Computed values

Cu2Sn2Si3P6 (#121) / r2SCAN / volume: 20.7 Å³/atom
Sr3Be4Si4B4O21 (P21) / HSE06 / calculated band gap: 7.66 eV
SnGeO4 (P2/c), temperature: 300, bands: hse06, carriers: electrons, doping: 19 / phonons at Γ and the response to a field (r2SCAN) / static permittivity, as AMSET was given it: 12.8 / polar phonon's effective energy: 72 meV
Cs3NiO2(O2) (#2), temperature: 300 / Boltzmann equation in r2SCAN+U (remark: without scattering by spins) / mean lattice thermal conductivity in r2SCAN+U at 300 K: 1.85 W/(m K) / lattice thermal conductivity in its worst direction at 300 K by the Boltzmann equation in r2SCAN+U: 0.68 W/(m K) / ratio of the best direction's lattice thermal conductivity to the worst's at 300 K by the Boltzmann equation in r2SCAN+U: 6.15
Zn2SiO4-III (#62) / HSE06 / energy of formation: -2.17 eV/atom; vs measured: Zn2SiO4 (willemite, R-3): formation enthalpy -1636.5 kJ/mol (298 K)
Zn2SnSeSCl4 (#54) / r2SCAN+rVV10 / calculated Kane energy of the transition across the least direct gap: 1.17 eV
LiZnInAsP (#25) / r2SCAN / energy of formation: -0.49 eV/atom
Mn6WO12 (R-3) / r2SCAN / volume: 10.3 Å³/atom
HgCd3Se4 (P-43m), (211) surface / r2SCAN+rVV10 / surface energy: 0.50 J/m2
In2GaSiS3 (#164) / HSE06+D3 / energy of formation: -0.54 eV/atom
Ir2SnGe (#59) / r2SCAN / energy of formation: -0.31 eV/atom
SrCo2Al9 (P6/mmm) / r2SCAN / shear modulus: 68 GPa / Young's modulus: 163 GPa
MgCd (#187), without spin polarization / r2SCAN / density: 5.31 g/cm³ / cohesive energy: 1.45 eV/atom / states at Fermi level: 0.297 per eV per atom
Ag2Se (#214) / HSE06 / calculated band gap: 0.57 eV; vs measured: Ag2Se (β): band gap 0.07 eV
Sr4Ag2HgCd3V6O24 (#1) / r2SCAN / density: 5.09 g/cm³ / energy above competing phases: 46 meV/atom / cohesive energy: 5.14 eV/atom
Hf2ZrC3 (#164) / r2SCAN / phonon-limited resistivity at 300 K: 14.7 μΩ cm
Zr3Al2 (#136) / r2SCAN / density: 5.31 g/cm³ / energy above competing phases: 37 meV/atom / cohesive energy: 5.29 eV/atom / states at Fermi level: 0.96 per eV per atom; vs measured: density 5.34 g/cm³ (X-ray density)
Pt4Zn3Al (#139) / r2SCAN / density: 14.68 g/cm³ / energy above competing phases: 11 meV/atom / cohesive energy: 4.57 eV/atom / states at Fermi level: 0.18 per eV per atom
MgCdGeO4 (#62), carriers: electrons / HSE06 with spin-orbit coupling where it matters / mean electron mass: 0.33 m_e
NaBaAgSiTe4 (#82) / r2SCAN / volume: 33.7 Å³/atom
MnGe2O6 (#136) / HSE06 / calculated band gap: 3.00 eV
Mn5Fe2H13 (#146) / r2SCAN / net moment: 0.00 μB/atom
ZnCo3S4 (P-4m2) / r2SCAN (remark: without scattering by spins) / lattice thermal conductivity along a at 300 K by the Boltzmann equation in r2SCAN: 41.90 W/(m K) / lattice thermal conductivity along b at 300 K by the Boltzmann equation in r2SCAN: 41.90 W/(m K) / lattice thermal conductivity along c at 300 K by the Boltzmann equation in r2SCAN: 35.96 W/(m K) / mean lattice thermal conductivity with one isotope of each element at 300 K by the Boltzmann equation in r2SCAN: 41.95 W/(m K) / lattice thermal conductivity in its best direction at 300 K by the Boltzmann equation in r2SCAN: 41.90 W/(m K)
Fe5Co5Al6Si4 (#82), element: Fe / r2SCAN, contact part / contact hyperfine field at Fe: 0.00 T
Hg2PoSe (010) surface (#65) / r2SCAN+rVV10 / work function: 4.83 eV
MgCdS2 (#26) / HSE06 / calculated band gap: 3.25 eV
LiZn2GaO4 (#121) / r2SCAN / density: 5.00 g/cm³ / energy above competing phases: 13 meV/atom / cohesive energy: 4.25 eV/atom
LuTaO4 (#13) / HSE06 / electronic permittivity: 4.07 / lowest optical vibration at Γ: 84 cm⁻¹ / highest vibration at Γ, with the longitudinal shift: 832 cm⁻¹; vs measured: electronic permittivity 4.18 (M'-type fergusonite, P2/a, ceramic, 300 K, infrared reflectivity fit)
Ag3Au3Ge10P12 (#160), temperature: 900, bands: hse06, carriers: electrons, doping: 19 / AMSET without the carriers' screening of phonons (r2SCAN's bands fitted to HSE06's, with spin-orbit coupling) / mobility of electrons at 900 K by AMSET: 222 cm²/(V s) / mobility of electrons at 900 K by AMSET along the second-best axis: 231 cm²/(V s) / share of polar phonons in the pure crystal's scattering of electrons at 900 K: 93 % / rate at which polar phonons scatter electrons in the pure crystal at 900 K: 25.5 per ps / mobility with 10¹⁹ electrons per cm³ at 900 K by AMSET: 169 cm²/(V s) / conductivity with 10¹⁹ electrons per cm³ at 900 K by AMSET: 272 S/cm
LiZnInN2 (#115) / HSE06 / calculated band gap: 1.00 eV
V2O4F (#12) / r2SCAN+U+rVV10 (remark: the magnetic order is undecided) / largest atomic moment: 0.67 μB / lead of parallel spins over the best other order: -0.1 meV per magnetic atom
Cu2CdP8 (#1) / AMSET without the carriers' screening of phonons (r2SCAN's bands fitted to HSE06's, with spin-orbit coupling) / share of polar phonons in the pure crystal's scattering of holes at 300 K: 96 % / ratio of the best axis's peak power factor with holes at 300 K by AMSET to the worst axis's at that doping: 3.0 / peak power factor with holes at 300 K by AMSET along the best axis: 18.8 μW/(cm K²) / conductivity with 10¹⁹ holes per cm³ at 300 K by AMSET: 131 S/cm / mobility with 10¹⁹ holes per cm³ at 300 K by AMSET: 82 cm²/(V s)